{"compound": "C40 VSi2", "space_group": "P6222", "method": "TPSS", "density of electronic states g(E) within roughly 0.2 eV on either side of the Fermi level [states/eV per atom]": 0.568, "relative energy E_rel (reference: P6422 structure) [meV/atom]": 0.00}
{"compound": "CaZn2Sb2", "space_group": "#139", "system": "at 4 gigapascals", "method": "PBE+D3", "density of electronic states g(E) within roughly 0.2 eV on either side of the Fermi level [states/eV per atom]": 0.340}
{"compound": "VTiSi2", "space_group": "#47", "method": "DFT (PBE)", "density of electronic states g(E) within roughly 0.2 eV on either side of the Fermi level [states/eV per atom]": 0.727, "Fermi-surface average of v_F [10⁵ m/s]": 3.752}
{"compound": "TiTaNbN3", "space_group": "#44", "system": "+1% axial strain along [010] at fixed cross-section", "method": "DFT (PBE)", "density of electronic states g(E) within roughly 0.2 eV on either side of the Fermi level [states/eV per atom]": 0.431, "E_strained − E_unstrained [meV/atom]": 1.836, "uniaxial stress (tension positive) [GPa]": 6.364}
{"compound": "Mn2AlB2 MAB phase", "experimental value": "ordered moment 0.71 μB (for Mn, 1.6 K, neutron powder diffraction)", "method": "DFT-LDA", "density of electronic states g(E) within roughly 0.2 eV on either side of the Fermi level [states/eV per atom]": 0.621, "spin polarisation near the Fermi level [%]": 18.29, "highest spin magnetic moment among all atomic sites [μ_B]": 0.297}
{"compound": "La2Au2MgSn", "space_group": "#156", "method": "DFT (PBE)", "density of electronic states g(E) within roughly 0.2 eV on either side of the Fermi level [states/eV per atom]": 0.761, "isotropic shear modulus μ (Hill approximation) [GPa]": 15.19, "Young's modulus E in the Hill approximation [GPa]": 41.71, "elastic modulus C11 [GPa]": 88.67, "elastic modulus C12 [GPa]": 68.27, "elastic modulus C13 [GPa]": 40.68}
{"compound": "BaTi2HfO6", "space_group": "#155", "method": "DFT (PBE)", "density of electronic states g(E) within roughly 0.2 eV on either side of the Fermi level [states/eV per atom]": 0.381, "spin polarisation near the Fermi level [%]": 48.13, "highest spin magnetic moment among all atomic sites [μ_B]": 0.567}
{"compound": "LiScNbS4", "space_group": "#10", "method": "DFT (PBEsol)", "density of electronic states g(E) within roughly 0.2 eV on either side of the Fermi level [states/eV per atom]": 0.315}
{"compound": "PdNiSi2", "space_group": "#11", "method": "DFT (PBEsol)", "density of electronic states g(E) within roughly 0.2 eV on either side of the Fermi level [states/eV per atom]": 0.326}
{"compound": "Pt2IrNiSi4", "space_group": "#6", "method": "DFT-LDA", "density of electronic states g(E) within roughly 0.2 eV on either side of the Fermi level [states/eV per atom]": 0.254}
{"compound": "Pt2Pd2GeSi3", "space_group": "#6", "system": "at 5 gigapascals", "method": "optB88-vdW", "density of electronic states g(E) within roughly 0.2 eV on either side of the Fermi level [states/eV per atom]": 0.249}
{"compound": "CoSi", "space_group": "P63/mmc", "system": "started as wurtzite", "method": "DFT-LDA", "density of electronic states g(E) within roughly 0.2 eV on either side of the Fermi level [states/eV per atom]": 0.807, "relative energy E_rel (reference: P213 structure) [meV/atom]": 748.5}
{"compound": "TiAg2", "space_group": "#139", "system": "at 9 gigapascals", "method": "DFT (PBEsol)", "density of electronic states g(E) within roughly 0.2 eV on either side of the Fermi level [states/eV per atom]": 0.978, "Fermi-surface average of v_F [10⁵ m/s]": 3.984}
{"compound": "Sm-type Li", "system": "+1% axial strain in the [0001] direction", "method": "r2SCAN meta-GGA", "density of electronic states g(E) within roughly 0.2 eV on either side of the Fermi level [states/eV per atom]": 0.460, "Fermi-surface average of v_F [10⁵ m/s]": 8.390, "E_strained − E_unstrained [meV/atom]": -0.178, "uniaxial stress (tension positive) [GPa]": 0.022}
{"compound": "Ta2Nb2CN3", "space_group": "#139", "system": "(001)-plane biaxial strain: +1.5%", "method": "r2SCAN meta-GGA", "density of electronic states g(E) within roughly 0.2 eV on either side of the Fermi level [states/eV per atom]": 0.460, "E_strained − E_unstrained [meV/atom]": 11.27, "half-trace of the in-plane stress tensor (compression negative) [GPa]": 10.71}
{"compound": "Fe2RuGa", "space_group": "#225", "method": "r2SCAN meta-GGA", "density of electronic states g(E) within roughly 0.2 eV on either side of the Fermi level [states/eV per atom]": 0.915, "Fermi-surface average of v_F [10⁵ m/s]": 3.188, "spin polarisation near the Fermi level [%]": -56.60, "highest spin magnetic moment among all atomic sites [μ_B]": 2.749}